Computed values

With DFT (r2SCAN), we obtain for PbTaNbV2O11 (R3m) (+2% biaxial strain in the (0001) plane) a harmonic average of the effective mass of holes over crystal directions of 1.974 mₑ, an E$_{strain}$ of 7.285 meV per atom and a mean in-plane stress (negative in compression) of 4.038 GPa. Calculations on GeH3Cl (Cmc21) with PET-OMAD-S+D3(BJ) (machine-learned potential) (remark: without LO-TO splitting) yield an ω$_{max}$(Γ) of 2116 cm-1. With GLLB-SC, we obtain for Mg2MoO5 (Cmcm) a computed E$_{g}$ (direct) of 3.568 eV. With DFT (PBEsol), we obtain for Sr$_{4}$Al$_{5}$Cd (Amm2) an enthalpy of formation of -0.19 eV/atom. Calculations on In$_{2}$GaAlSb$_{4}$ (Amm2) with MACE-MPA-0 (machine-learned potential) yield a VRH shear modulus G of 20.71 GPa, a Young's modulus E in the Hill approximation of 53.98 GPa, a Poisson's ratio (Voigt–Reuss–Hill average) of 0.303, a H$_{V}$ (empirical estimate) of 3.127 GPa, a polycrystalline longitudinal elastic wave velocity v$_{l}$ of 3.777 km s⁻¹ and a transverse sound velocity v$_{t}$ of the polycrystalline aggregate of 2.007 km s⁻¹. With DFT (r2SCAN), we obtain for GaAlSb$_{2}$ (Cm) a ρ of 4.833 g cm⁻³, an average nearest-neighbor distance ⟨d$_{NN}$⟩ of 2.661 Å, an a-axis lattice constant of 16.17 Å, a unit-cell parameter b of 4.346 Å, a lattice parameter c of 10.38 Å and a lattice angle β of the conventional cell of 105.9 degrees. With DFT (PBEsol), we obtain for D019 WIr$_{3}$ (shear strain of +6.75% between the [11$\bar{2}$0] and [1$\bar{1}$00] directions) a computed E$_{gap}$ of 0.00 eV. Calculations on Sc2TiN3 (I4/mmm) with HSE12s yield a computed E$_{gap}$ of 0.00 eV. Calculations on cobalt(III) chloride (CoCl$_{3}$) (R$\bar{3}$) with r²SCAN+rVV10 yield an elastic constant C$_{33}$ of 33.28 GPa, an elastic constant C$_{44}$ of 6.86 GPa and a Poisson's ratio (Voigt–Reuss–Hill average) of 0.256. With DFT (PBEsol), we obtain for σ-Ta2Al (P42/mnm) (+2.4% biaxial strain in the (001) plane) a density of electronic states g(E) within roughly 0.4 eV on either side of the Fermi level of 0.654 states/eV per atom, an E$_{strain}$ of 21.10 meV per atom and a mean in-plane stress (negative in compression) of 8.156 GPa. Measurements on BiAsO4 (I41/a) find a volume of 12.58 Å³/atom (diffraction). Calculations on BiAsO4 (I41/a) with CHGNet 0.3.0 (machine-learned potential) yield a volume per atom of 13.1 Å³ per atom. With SevenNet-l3i5 (machine-learned potential), we obtain for Sr$_{4}$PbO$_{5}$ (I4/mmm) a B$_{0}$ of 80 GPa. Calculations on Ru3Ni2Cu (P4mm) (on the lattice of Co3Ni2Cu) with BEEF-vdW yield a density of electronic states g(E) within roughly 0.2 eV on either side of the Fermi level of 1.136 states/eV per atom. With r²SCAN+D3(BJ), we obtain for HfSbTe$_{4}$ (C2/m) (ordered, space group C2/m, 67% unlike pairs) a volume per atom of 31.9 Å³ per atom. Calculations on Zr$_{2}$SnS$_{6}$ (P$\bar{3}$m1) ((0001) biaxial strain, ε = -1.2%) with rev-vdW-DF2 yield a harmonic average of the effective mass of holes over crystal directions of 0.765 mₑ, an E$_{strain}$ of 3.395 meV per atom and a mean in-plane stress (negative in compression) of -1.944 GPa. Measurements on CrB2 (P6/mmm) find an ordered moment of 0.5 μB (for Cr, in a cycloidal order, by neutron scattering, on a very thin sample). Calculations on AlB2-type chromium diboride ((0001) biaxial strain, ε = -1.5%) with DFT (r2SCAN) yield a density of electronic states g(E) within roughly 0.2 eV on either side of the Fermi level of 0.432 states/eV per atom, a ⟨v$_{F}$⟩ of 3.033 10⁵ m/s, a spin polarisation in the vicinity of the Fermi level of 69.61 % and a largest single-site spin moment (m$_{max}$) of 2.130 Bohr magnetons. With DFT (PBEsol), we obtain for In$_{3}$S$_{4}$ (Cmmm) (cell parameters taken from Sc$_{3}$S$_{4}$) a density of electronic states g(E) within roughly 0.2 eV on either side of the Fermi level of 0.128 states/eV per atom, a VRH shear modulus G of 48.43 GPa, a Young's modulus E in the Hill approximation of 126.7 GPa, a Poisson's ratio (Voigt–Reuss–Hill average) of 0.308, a polycrystalline longitudinal elastic wave velocity v$_{l}$ of 5.465 km s⁻¹ and a transverse sound velocity v$_{t}$ of the polycrystalline aggregate of 2.879 km s⁻¹. Calculations on Cd$_{7}$HgS$_{6}$Se$_{2}$ (P3m1) with TPSS yield a m$_{e}$* of 0.09 mₑ. With DFT (r2SCAN), we obtain for RbKC$_{2}$O$_{2}$ (Cmcm) (uniaxial strain ε = +1.5% along [010]) a m$_{e}$* of 0.65 mₑ. With DFT (LDA), we obtain for Sr3Zn4Si2 (C2/m) (at 6 GPa) a density of electronic states g(E) within roughly 0.2 eV on either side of the Fermi level of 0.421 states/eV per atom. Calculations on titanium(III) sulfide (Ti$_{2}$S$_{3}$) (R$\bar{3}$) (uniaxial strain ε = +1.5% along [11$\bar{2}$0]) with DFT (r2SCAN) yield a density of electronic states g(E) within roughly 0.2 eV on either side of the Fermi level of 0.603 states/eV per atom, an E$_{strain}$ of 1.729 meV per atom and a uniaxial normal stress (compression negative) of 2.030 GPa. With rev-vdW-DF2, we obtain for Pd$_{2}$Sn$_{3}$ (P6$_{3}$/mmc) a density of electronic states g(E) within roughly 0.2 eV on either side of the Fermi level of 0.380 states/eV per atom. Calculations on Ti2SiSbTe2 (P-4m2) (on the lattice of Ti2SiAsTe2) with HSE06+D3(BJ) yield an elastic constant C$_{33}$ of 47.65 GPa, an elastic constant C$_{44}$ of 52.63 GPa and a Poisson's ratio (Voigt–Reuss–Hill average) of 0.236. Calculations on Sc$_{3}$MoCo$_{4}$ (P4/mmm) with DFT (PBEsol) yield an enthalpy of formation of -0.20 eV/atom.